DFT results

rhombohedral HgCdSeTe(11-20) surface [R3m], film thickness 9.1 Å; SCAN; calculated smallest direct gap 1.098 eV
hexagonal gallium vanadium carbide (GaVC2) [P63mc], (11-20) surface plane, film thickness 8.2 Å; PBE; calculated smallest direct gap 0.553 eV
orthorhombic copper tantalum sulfide (CuTaS3) [Pnma], (001) surface plane, film thickness 11.7 Å; HSE06; calculated smallest direct gap 1.210 eV; vs observed: bulk CuTaS3 (Pnma): band gap = 1.24 eV (photoluminescence)
monoclinic TeSe [C2]; PBEsol; calculated smallest direct gap 0.464 eV; vs observed: Se0.5Te0.5 (alloy, P3121): optical gap = 0.75 eV (approximate, nominal composition, optical absorption)
trigonal palladium thiophosphate [P-3m1], two-dimensional structure, 2 ML; HSE06@PBE; calculated smallest direct gap 2.873 eV
zinc-blende aluminum nitride(110) surface, film thickness 15.5 Å; HSE06; calculated smallest direct gap 4.232 eV; vs observed: AlN (F-43m): smallest direct gap = 5.93 eV (film, spectroscopic ellipsometry)
β-gallium oxide(100) surface [C2/m], film thickness 6.1 Å; PBE0@PBE; calculated smallest direct gap 4.464 eV; vs observed: bulk Ga2O3 (β, C2/m): smallest direct gap = 4.9 eV (ARPES)
BaCa2Sb2 [P-3m1], (11-20) surface, 5.1 Å film; HSE06@PBE; calculated smallest direct gap 1.939 eV
rhombohedral ordered Ga0.8Al0.2P(11-20) surface [R3m], film thickness 5.8 Å; PBEsol; calculated smallest direct gap 0.508 eV
CuInS2 [P3m1], (11-20) surface, 5.9 Å film; PBE+D3(BJ); calculated smallest direct gap 0.489 eV; vs observed: bulk CuInS2 (I-42d): band gap = 1.5 eV (optical absorption and thermoreflectance)
orthorhombic indium gallium phosphide (InGa2P3) [Cmc21]; HSE06@PBE; calculated smallest direct gap 1.884 eV
monoclinic InGaO3(100) surface, film thickness 12.7 Å; HSE06@PBE; calculated smallest direct gap 3.405 eV; vs observed: bulk InGaO3 (β-Ga2O3 type, C2/m): band gap = 3.3 eV (approximate)
cubic mercury telluride(110) surface [F-43m], film thickness 11.5 Å; LDA; calculated smallest direct gap 0.334 eV; vs observed: bulk HgTe (zincblende, F-43m): band gap = 0.0 eV (298 K, zero-gap, direct)
tetragonal Ga3AsSb2(100) surface [I-4m2], film thickness 4.2 Å; PBEsol; calculated smallest direct gap 0.740 eV
monoclinic TiGe2O6(001) surface [C2], film thickness 11.6 Å; HSE06; calculated smallest direct gap 5.394 eV
wurtzite cadmium sulfide; HSE06@PBE; calculated smallest direct gap 1.997 eV; vs observed: band gap = 2.42 eV (wurtzite, at Γ)
tetragonal lithium scandate(001) surface [P41212], film thickness 6.6 Å; HSE06; calculated smallest direct gap 4.511 eV
orthorhombic ordered Sn0.5Ge0.5Se [Pmc21], two-dimensional structure, 3 ML; LDA (VWN); calculated smallest direct gap 0.592 eV
LaOF [F-43m]; SCAN; calculated smallest direct gap 5.378 eV
monoclinic ordered Zr0.5Hf0.5O2(001) surface [P2/c], film thickness 7.9 Å; RPBE; calculated smallest direct gap 3.439 eV
half-Heusler TiPtGe [F-43m], (110) surface, 10.4 Å film; WC (remark: doubtful: the gap is so narrow that the bands may be crossed or inverted); calculated smallest direct gap 0.147 eV
rhombohedral InGaPAs(11-20) surface [R3m], film thickness 4.1 Å; HSE06@PBE; calculated smallest direct gap 2.548 eV
ZrO2 [P42/nmc], (100) surface, 7.2 Å film; HSE06@PBE; calculated smallest direct gap 5.365 eV; vs observed: ZrO2 (tetragonal, P42/nmc): smallest direct gap = 5.87 eV (film, nanostructure, 5 nm layers in Al2O3 nanolaminate, Al2O3 absorption subtracted, optical transmission and reflection)
orthorhombic ZnSiN2 [Pna21]; PBE+D3(BJ); calculated smallest direct gap 3.666 eV
orthorhombic Ga2BAs3(100) surface [Imm2], film thickness 7.6 Å; HSE06; calculated smallest direct gap 1.272 eV
tetragonal ordered Sn0.5Si0.5O2(100) surface [P-421m], film thickness 8.9 Å; PBEsol; calculated smallest direct gap 1.944 eV
tetragonal ordered Hf0.5Ti0.5O2 [I-4m2]; HSEsol; calculated smallest direct gap 4.103 eV
strontium palladium oxide (Sr2PdO3), (001) thin film, ~13 Å thick, outermost Sr replaced by Ba; GLLB-SC; calculated smallest direct gap 1.373 eV
zinc-blende GaN [F-43m]; BLYP; calculated smallest direct gap 1.350 eV; vs observed: band gap = 3.27 eV (zinc-blende, approximate value)
zincite (zinc oxide), (10-10) surface plane, film thickness 8.4 Å; HSE06@PBE; calculated smallest direct gap 2.680 eV; vs observed: bulk ZnO (P63mc): band gap = 3.4 eV (298 K)
rhombohedral GeBi2Te4 [R-3m], two-dimensional structure, 2 ML; HSE06; calculated smallest direct gap 0.991 eV; vs observed: bulk GeBi2Te4 (R-3m): band gap = 0.2 eV
orthorhombic titanium orthosilicate(100) surface [Cmmm], film thickness 6.3 Å; r2SCAN; calculated smallest direct gap 3.886 eV